DFT results

PBEsol predicts that Sc6Cu4AlIn [Pmmm] (remark: doubtful: it relaxed to a cell whose proportions differ from the given one's by over 8%) has a DOS within ~0.4 eV of E_F of 0.815 states/eV per atom and a relative energy vs. I4/mmm ordering of -1.583 meV atom⁻¹.
BLYP predicts that HfAgSi2 [P4/nmm] has a ΔE_f of -0.09 eV/atom.
PBEsol+SOC predicts that wolframite-type NiMoO4 (FM configuration) has a largest local magnetic moment (spin contribution) of 1.453 μB and a largest orbital moment magnitude on any atom of 0.136 μB. Experimentally, NiMoO4 (C2/m) has an ordered moment of 1.45 μB (for Ni, 1.5 K, neutron powder diffraction).
MACE-MPA-0 (machine-learned potential) gives TiRuNi3Ga3 [Amm2] an atomic volume of 13.0 Å^3/atom.